Calculated properties

Calculations on zincblende GaP with B3LYP yield a theoretical band gap of 2.8 eV. In the lab, GaP (F-43m) shows a band gap of 2.26 eV (300 K).

With PET-MAD-S 1.6 (machine-learned potential), we obtain for ordered In0.5Al0.5Sb (R3m) a volume of 32 Å³ per atom.

With GGA-PBEsol, we obtain for monoclinic Nb6C5 (C2/m) (+4.5% biaxial strain in the (010) plane, other dimensions held) a density of states within about 0.4 eV of the Fermi level of 0.367 states/eV per atom, an energy relative to the unstrained cell of 81.84 meV/atom and a mean in-plane stress, positive in tension of 21.99 GPa.

With GGA-PBEsol, we obtain for In2Ca2O5 (Pmm2) a transverse speed of sound in a polycrystal of 2.629 km/s and an elastic Debye temperature of 353.5 K.

With PBE+D3(BJ), we obtain for In4B3P7 (R3m) (remark: doubtful: it includes the strain energy of another functional's geometry) an energy of formation of 0.1 eV per atom.

With LDA, we obtain for Pb2CGe (P-6m2) an energy of formation of 1.6 eV per atom.

With GGA-PBE, we obtain for ordered Ta0.5Nb0.5C (P-6m2) (at the lattice parameters of TaNbN2) a density of states within about 0.4 eV of the Fermi level of 0.682 states/eV per atom.

With LDA, we obtain for Fe2CoPd (P4/mmm) a density of states within about 0.2 eV of the Fermi level of 0.771 states/eV per atom, a mean Fermi velocity of 3.223 10⁵ m/s, a spin polarisation near the Fermi level of -61.04 % and a largest spin moment on one atom of 2.814 μB.

With GGA-PBE, we obtain for a sheet of HfZrSe2Te2 (+2% uniaxial strain along a shortest lattice vector, other dimensions held) a mean distance to the nearest neighbour of 2.769 Å, a height between the outermost atoms of 3.700 Å, a shortest distance from Te to its first shell of neighbours of 2.901 Å and a longest distance from Te to its first shell of neighbours of 2.918 Å.

Calculations on AlSc2YN4 (I-4m2) (under biaxial strain of +1.5% in the (001) plane) with GGA-PBEsol yield a strain normal to the (001) plane of -0.804 %.

With PBE+D3(BJ), we obtain for ordered W0.5Mo0.5Te2 (Pm) (under biaxial strain of -1% in the (001) plane) a volume of 24 Å³ per atom.

Calculations on Ta2MoCo9 (R3m) with MACE-MPA-0 (machine-learned potential) yield a bulk modulus of 232 GPa.

With r²SCAN, we obtain for ordered Sn0.125Ge0.125Si0.75 (Amm2) (+0.8% uniaxial deformation along [010]) a volume of 22 Å³ per atom.

With GGA-PBE, we obtain for Co6CdGe6 (P6/mmm) an elastic constant C33 of 369.6 GPa, an elastic constant C44 of 35.86 GPa, a Poisson's ratio (Hill average) of 0.317, a longitudinal speed of sound in a polycrystal of 5.327 km/s, a transverse speed of sound in a polycrystal of 2.758 km/s and an elastic Debye temperature of 386.6 K.

With GGA-PBEsol, we obtain for In5IrLa (P4/mmm) (under biaxial strain of +0.8% in the (001) plane) a strain normal to the (001) plane of -0.669 %.

Calculations on InAlN2 (P3m1) with SevenNet-l3i5 (machine-learned potential) yield an elastic constant C44 of 58.63 GPa, a Poisson's ratio (Hill average) of 0.297, a Vickers hardness (empirical estimate) of 10.45 GPa, a longitudinal speed of sound in a polycrystal of 6.728 km/s, a transverse speed of sound in a polycrystal of 3.613 km/s and an elastic Debye temperature of 507.0 K.

Calculations on Zn4ZrP2Bi2 (P4/mmm) with MACE-MPA-0 (machine-learned potential) yield a bulk modulus of 60 GPa.

Calculations on BiCaNa3Se4 (P-43m) with GGA-PBEsol yield a bulk modulus of 33 GPa.

With GLLB-SC, we obtain for Ga8P3As3Sb2 (Pm) a hole mass (harmonic mean over directions) of 0.122 m_e.

Calculations on GaInO3 (Cm) with GW (G₀W₀@PBE) yield a theoretical band gap of 2.9 eV. When GaInO3 (β-Ga2O3 type, C2/m) is measured, the band gap is 3.3 eV (approximate).

With HSE, we obtain for a free-standing 2D crystal of ordered WTe1.5S0.5 (under an in-plane biaxial strain of +1.5%) (remark: doubtful) an ionization potential of 5.4 eV.

With GGA-PBEsol, we obtain for Ti2TaNbSi8 (Cm) (+1% uniaxial strain along [001], other dimensions held) a mean distance to the nearest neighbour of 2.505 Å, a shortest distance from Si to its first shell of neighbours of 2.414 Å and a longest distance from Si to its first shell of neighbours of 2.800 Å.

With GGA-PBEsol, we obtain for WCd2ZnN4 (Pc) (under biaxial strain of +0.75% in the (001) plane) a hole mass (harmonic mean over directions) of 1.244 m_e, an energy relative to the unstrained cell of 0.872 meV/atom and a mean in-plane stress, positive in tension of 1.412 GPa.

With MACE-MPA-0 (machine-learned potential), we obtain for TiHf2CN2 (I4mm) (under biaxial strain of -1% in the (001) plane) an energy relative to the unstrained cell of 4.397 meV/atom and a mean in-plane stress, positive in tension of -6.408 GPa.

Calculations on rhombohedral FeF3 (R-3c) with GGA-PBE (remark: not the ground state; doubtful: the gap is so narrow that the bands may be inverted) yield a mean electron mass of 1.89 electron masses.

With GGA-PBEsol, we obtain for LaSb5O12 (R-3m) (+1.2% biaxial strain in the (0001) plane) a lattice constant a of 7.408 Å, a lattice constant c of 16.37 Å, a density of 6.018 g/cm³, a mean distance to the nearest neighbour of 2.035 Å, a shortest distance from O to its first shell of neighbours of 1.989 Å and a longest distance from O to its first shell of neighbours of 2.008 Å. Experimentally, unstrained LaSb5O12 (R-3m) has a = 7.271, c = 16.467 Å (293 K, diffraction).

With TPSS, we obtain for ordered Mg0.5Zn0.5O (Cm) (Cm site ordering, fraction of unlike pairs = 50%) (remark: doubtful: it includes the strain energy of another functional's geometry) an energy of formation of -2.1 eV per atom.

With PBE+SOC, we obtain for rocksalt ZrN (Fm-3m) a density of states within about 0.2 eV of the Fermi level of 0.334 states/eV per atom, a mean Fermi velocity of 10.20 10⁵ m/s, a shear modulus (Hill average) of 145.9 GPa, a Young's modulus (Hill average) of 364.0 GPa, an elastic constant C11 of 511.5 GPa and an elastic constant C12 of 104.8 GPa. In the lab, it shows a shear modulus of 157 GPa (cubic rocksalt), a Young's modulus of 510 GPa (fcc), a C11 of 471 GPa (295 K, neutron scattering) and a C12 of 88 GPa (rock salt).

Calculations on RhCo (P-6m2) (+2.4% biaxial strain in the (10-10) plane, other dimensions held) with GGA-PBEsol yield a theoretical band gap of 0.0 eV.

With WC, we obtain for ZnPbTe2 (R-3m) a density of states within about 0.2 eV of the Fermi level of 0.194 states/eV per atom and a mean Fermi velocity of 5.655 10⁵ m/s.

Calculations on GeSi2O6 (C222) (-0.8% uniaxial deformation along [001]) with vdW-DF-cx yield an energy relative to the unstrained cell of 0.177 meV/atom and a uniaxial stress, positive in tension of -0.476 GPa.

Calculations on anti-NiAs-type NbN (-1% uniaxial deformation along [0001]) with r²SCAN yield a volume of 11 Å³ per atom. Experiment gives unstrained NbN (P63/mmc) a volume of 10.55 Å³/atom (diffraction).